r2SCAN gives 51R-SiC an ordinary index of refraction no (E ⊥ c) of 2.561 and a n (E ∥ c) of 2.609. Experiment gives SiC (6-layer polytype, P63mc) a refractive index of 2.65 (at 589.3 nm, in the basal plane). Experiment gives SiC (moissanite, P63mc) a refractive index of 2.654 (single crystal, at 755 nm, along c).